DFT results

DFT-PBE run on MoSTe, nanosheet, isotropic in-plane strain of -1.5% (remark: doubtful) finished: VBM depth below vacuum = 4.45 eV
DFT-PBEsol run on Pb₃HfZr₂O₉ in P4/mmm, no. 123 (remark: doubtful) finished: mh* (harmonic average over directions) = 1.635 mₑ
DFT-PBEsol run on tetragonal cesium superoxide, under 1 GPa finished: volume = 21.2 Å^3/atom [lab value: CsO2 (I4/mmm) at ambient pressure: volume = 24.55 Å³/atom (diffraction)]
CHGNet 0.3.0 (machine-learned potential) run on HfMoN₂ in P6̄m2, no. 187, biaxially strained by +1.5% in the (112̄0) plane finished: strain energy Es = 1.856 meV/atom, mean biaxial stress (tension positive) = 2.208 GPa
EAM (force field) run on Fe₉PtPd₂ in P4/mmm, no. 123, biaxially strained by -0.5% in the (001) plane finished: strain energy Es = 0.157 meV/atom, mean biaxial stress (tension positive) = -0.418 GPa
DFT-PBE run on ordered Al₀.₂₅In₀.₇₅As in P4̄3m, no. 215 finished: volume = 27.9 Å^3/atom
DFT-PBE run on wurtzite aluminum antimonide, from an initial WZ structure finished: E_f = -0.17 eV/atom [lab value: AlSb (zincblende, F-43m): formation enthalpy = -50.4 kJ/mol (298.15 K)]
GW (G0W0@PBE) run on ordered Hf₀.₅Zr₀.₂₅Ti₀.₂₅O₂ in P2, no. 3 finished: computed direct gap Eg,dir = 4.754 eV